DFT results

With DFT-r2SCAN, we obtain for the orthorhombic Ge3Si2C(100) surface in Imm2 (5.5 Å thick layer) a work function of 5.09 eV.
Calculations on the ε-Cu3Sn(100) surface in Pmmn (4.3 Å thick layer) with DFT-r2SCAN yield a work function of 4.60 eV.
Calculations on the orthorhombic ordered PdGe0.5Si0.5(100) surface in Pmn21 (3.5 Å thick layer) with DFT-r2SCAN yield a work function of 4.87 eV.
With DFT-PBEsol, we obtain for the (10-10) surface of Hf2TiC3 in P-3m1 (11.1 Å film) a work function of 3.64 eV.
With DFT-PBE, we obtain for the (11-20) surface of CoAgAl4 in R-3m (8.3 Å film) a work function of 4.40 eV.
With r2SCAN+rVV10, we obtain for a sheet of monoclinic TaWS4 in Cm (layer count 2) (remark: doubtful) a work function of 5.76 eV.
With DFT-PBEsol, we obtain for the hexagonal TiNbN2(11-20) surface in P-6m2 (8.7 Å thick layer) a work function of 3.98 eV.
Calculations on a sheet of 3R-niobium diselenide (layer count 4) with rev-vdW-DF2 yield a work function of 5.77 eV. Experiment gives NbSe2 (P63/mmc) a work function of 5.9 eV.
With DFT-PBE, we obtain for the orthorhombic Fe2CoNi(110) surface in Pmmm (4.1 Å thick layer) a work function of 4.75 eV.
With DFT-r2SCAN, we obtain for the rhombohedral InB3P2Sb2(11-20) surface in R3m (5.6 Å thick layer) a work function of 5.12 eV.
Calculations on the trigonal Sn2GePb(11-20) surface in P3m1 (9.0 Å thick layer) with DFT-PBEsol yield a work function of 4.00 eV.
Calculations on a sheet of rhombohedral MnNiSe2 in R3m (1 monolayer) with DFT (LDA) (remark: doubtful) yield a work function of 4.54 eV.
Calculations on the tetragonal TaRu2Al(110) surface in P4/mmm (6.6 Å thick layer) with DFT-PBE yield a work function of 4.66 eV.
With DFT-PBE, we obtain for the tetragonal WCrN2(110) surface in I4mm (7.8 Å thick layer) (remark: doubtful) a work function of 4.04 eV.
Calculations on the monoclinic Ag2Al3(001) surface in C2/m (15.0 Å thick layer) with DFT-PBE yield a work function of 4.26 eV.
Calculations on the hexagonal LiAg3(10-10) surface in P63/mmc (9.8 Å thick layer) with DFT-PBEsol yield a work function of 4.30 eV.
With DFT (LDA), we obtain for the rhombohedral ordered PbSe0.5Te0.5(11-20) surface in R-3m (6.6 Å thick layer) a work function of 4.67 eV.
With DFT-PBE, we obtain for the tetragonal LuNi4P2(001) surface in P42/mnm (5.3 Å thick layer) a work function of 4.11 eV.
Calculations on In substituting for Sn in a sheet of SnO (25% In) with DFT-PBE yield a work function of 4.51 eV.
With DFT-PBE, we obtain for the tetragonal Zr2OsCu(110) surface in P4/mmm (4.6 Å thick layer) a work function of 3.86 eV.
With PBE+D3(BJ), we obtain for a sheet of monoclinic V2PAsS6 in Cm (layer count 2) (remark: doubtful) a work function of 4.76 eV.
With DFT-PBE, we obtain for the monoclinic copper germanium selenide(010) surface in Cc (6.0 Å thick layer) a work function of 5.19 eV.
With DFT-PBE, we obtain for the anti-CdI2-type dititanium oxide(11-20) surface (8.9 Å thick layer) a work function of 3.18 eV.
With WC, we obtain for the orthorhombic platinum silicide(001) surface in Pnma (9.0 Å thick layer) a work function of 4.80 eV. Measurements on PtSi (Pnma) find a work function of 4.97 eV.